Computed values

formula; symmetry; case; theory; remark; result; measured
MgZnSe2; -; (11-20) film, about 8 Å thick ({110} on the underlying cubic axes); PBEsol; -; "lattice constant a 7.070 Å; lattice constant b 7.112 Å; mean distance to the nearest neighbour 2.432 Å; height between the outermost atoms 6.712 Å"; -
Ga3Al3As3Sb2P; P31m; -; LDA; -; "hole mass (harmonic mean over directions) 0.183 m_e; shear modulus (Hill average) 40.60 GPa; Young's modulus (Hill average) 102.0 GPa; highest zone-centre vibration of the computed cell 395.8 cm⁻¹; energy of mixing from GaAlAsSb and GaAlAsP in the P3m1 structure -6.731 meV/atom; Poisson's ratio (Hill average) 0.257"; -
MoGeSi; I4mm; -; MACE-MPA-0 (machine-learned potential); without LO-TO splitting; highest zone-center phonon frequency 317 cm-1; -
InHF2; P4/mmm; substitutional O on the F site (O_F), 6.25% O; PBE; doubtful; largest spin moment on one atom 0.717 μB; -
IrSbS(100) surface; Pmn2_1; 9.6 Å film; PW91; -; work function 5.00 eV; -
2H-SiC; P63mc; -; LDA; -; calculated band gap 2.13 eV; band gap = 3.33 eV (optical)
MnBi(11-20) surface; P6_3/mmc; 6.5 Å film; LDA; -; work function 4.32 eV; -
ScInSi2O7; C2; substitutional Sn on the In site (Sn_In), 1 in 4; PBE; doubtful: it includes the strain energy of another functional's geometry; substitution energy 1.21 eV; -
HfNb3O8; C222; -; PBE; -; "density 5.974 g/cm³; mean distance to the nearest neighbour 2.042 Å; lattice constant a 5.690 Å; lattice constant b 10.08 Å; lattice constant c 5.670 Å; mean distance from Nb to its 6 nearest neighbours 2.055 Å"; -
Ga2AlSb3; P3m1; -; HSE06@PBE; -; calculated band gap 1.06 eV; -
hexagonal Na3P(0001) surface; P6_3/mmc; 13.3 Å film; HSE03; -; ionization energy 2.91 eV; -
CuGaSSe; Cc; (010) surface, 3.9 Å film; LDA; doubtful: it includes the strain energy of another functional's geometry; surface energy 0.50 J/m2; -
ZrTiSi2O8; P-4m2; -; PW91; -; volume 22.4 Å³/atom; -
HfZr4TiN6; Cm; substitutional O on the N site (O_N) (site 3 of 6), 1 in 18; r2SCAN; -; density of states within about 0.4 eV of the Fermi level 0.294 states/eV per atom; -
SnP2O7; P-1; N substituting for O (site 5 of 7), 1 in 28; PBE; -; "net spin moment of the cell 1 μB; largest spin moment on one atom 0.493 μB"; -
γ′-TiNi3(111) surface; -; 8.2 Å film; r2SCAN; -; surface energy 2.37 J/m2; -
Ag2CoSn; F-43m; -; PBEsol; -; net magnetic moment 0.22 μB/atom; -
SrNi2As2(101) surface; I4/mmm; 3.9 Å film; SevenNet-0 (machine-learned potential); -; surface energy 0.59 J/m2; -
LaRu4P12; Im-3; -; BLYP; -; density of states within about 0.4 eV of the Fermi level 0.236 states/eV per atom; -
Mg2CdZn3O6; R3; neutral Mg self-interstitial (Mg_i), 24-atom cell, from the pure elements; r2SCAN; doubtful: it includes the strain energy of another functional's geometry; formation energy 1.09 eV; -
Sr2TiFeO6; Fm-3m; -; rVV10+U; -; "density of states within about 0.4 eV of the Fermi level 0.248 states/eV per atom; spin polarisation near the Fermi level 54.06 %; largest spin moment on one atom 3.749 μB"; -
ZrSnC2; P3m1; neutral C vacancy defect (Vac_C) (site 4 of 8), 48-atom cell; r²SCAN+D3(BJ)-ATM; doubtful; net spin moment of the cell 1.976 μB; -
In2Bi; P63/mmc; neutral In vacancy (11-fold site), 36-atom cell; PBE; -; density of states within about 0.4 eV of the Fermi level 0.438 states/eV per atom; -
Cu; -; substitutional Co atom (Co_Cu), 1 in 27; MACE-MPA-0 (machine-learned potential); -; substitution energy 0.69 eV; -